In3Ga2AlP6 [C222] by r2SCAN meta-GGA => cell volume per atom 22.9 Å^3/atom
NaAl2S3I [Cm], -0.75% biaxial strain in the (001) plane by MACE-MPA-0 (machine-learned potential) => cell volume per atom 26.6 Å^3/atom
Be2Mg2SeTe3 [P-4m2] by DFT-LDA => cell volume per atom 24.9 Å^3/atom
tetragonal MgAg2Cu [I4/mmm], -2.4% biaxial strain in the (110) plane by r2SCAN meta-GGA => cell volume per atom 15.6 Å^3/atom
hexagonal TiAs [P6_3/mmc], at 5 GPa by HSE06 hybrid DFT => cell volume per atom 16.3 Å^3/atom
MgCdZn3Se5 [Imm2] by r2SCAN+rVV10 => cell volume per atom 24.3 Å^3/atom
BaZn2O3 [Immm] by MACE-MPA-0 (machine-learned potential) => cell volume per atom 13.9 Å^3/atom
rhombohedral MgLu2HfO6 [R-3] by r2SCAN-L => cell volume per atom 12.4 Å^3/atom
tetragonal ordered Ba0.5Sr0.5La2ZnO5 [I422] by r2SCAN meta-GGA => cell volume per atom 15.1 Å^3/atom
trigonal KLiMgTe2 [P3m1] by vdW-DF3-opt2 => cell volume per atom 30.8 Å^3/atom
monoclinic Ga3NPAs [Cm] by HSE06 hybrid DFT => cell volume per atom 17.6 Å^3/atom
monoclinic Ta2O5 [C2/m] by r2SCAN meta-GGA (remark: doubtful: a label or description may not fit the structure that was computed) => cell volume per atom 17.5 Å^3/atom; vs experiment: Ta2O5 (Pmmm): volume 12.73 Å³/atom (diffraction)
rhombohedral HfNb4 [R-3m] by PET-OMAD-S (machine-learned potential) => cell volume per atom 18.2 Å^3/atom
monoclinic AgZnAlTe3 [Cm] by DFT (PBEsol) => cell volume per atom 29.3 Å^3/atom
tetragonal CuAl3P2Se2 [P-4m2], +1% biaxial strain in the (001) plane by r2SCAN meta-GGA => cell volume per atom 21.2 Å^3/atom
Y2ZrP3 [I4/mmm], -1% biaxial strain in the (001) plane by N12 => cell volume per atom 19.4 Å^3/atom
tetragonal TaNbZnNi [P4mm] by PET-OMat-S (machine-learned potential) => cell volume per atom 15.3 Å^3/atom
tetragonal HfPtCuSi2 [I-4m2] by rev-vdW-DF2 => cell volume per atom 15.2 Å^3/atom
monoclinic Rb2HfBr4I2 [C2/m] by PET-OMat-S (machine-learned potential) => cell volume per atom 41.2 Å^3/atom
SrMgAg5 [I-4m2], -0.75% uniaxial strain along [001] by HSE06 hybrid DFT => cell volume per atom 21.3 Å^3/atom
KCuH2 [C2/m] by PET-MAD-S 1.6+D3(BJ) (machine-learned potential) => cell volume per atom 15.1 Å^3/atom
tetragonal Ti3VIn2 [P4/mmm], at 10 GPa by HISS+SOC => cell volume per atom 16.2 Å^3/atom
CdSiN2 [I-42d], -2.4% biaxial strain in the (001) plane by SOGGA => cell volume per atom 11.5 Å^3/atom
Na3Sr3P2Sb [P-62m] by DFT (PBEsol) => cell volume per atom 26.7 Å^3/atom
orthorhombic Ta2CSi [Pmn2_1] by r2SCAN+SOC => cell volume per atom 14.1 Å^3/atom
trigonal ordered Ba0.5Sr0.5AuP [P-3m1] by HSE06 hybrid DFT => cell volume per atom 24.3 Å^3/atom
Hf2PtNiGe2 [R3m] by DFT (PBEsol) => cell volume per atom 17.6 Å^3/atom
Zn3S2Te [R3m] by vdW-DF3-opt1 => cell volume per atom 22.1 Å^3/atom
rhombohedral In3Al4P4As3 [R3m], at 2 GPa by r2SCAN meta-GGA => cell volume per atom 23.1 Å^3/atom
La3Au [P4/mmm] by r2SCAN+D4 => cell volume per atom 31.0 Å^3/atom
tetragonal NbPdZn2 [P4/mmm] by r2SCAN meta-GGA => cell volume per atom 14.9 Å^3/atom
Nb3Co4Zn [R-3m] by r2SCAN meta-GGA => cell volume per atom 13.8 Å^3/atom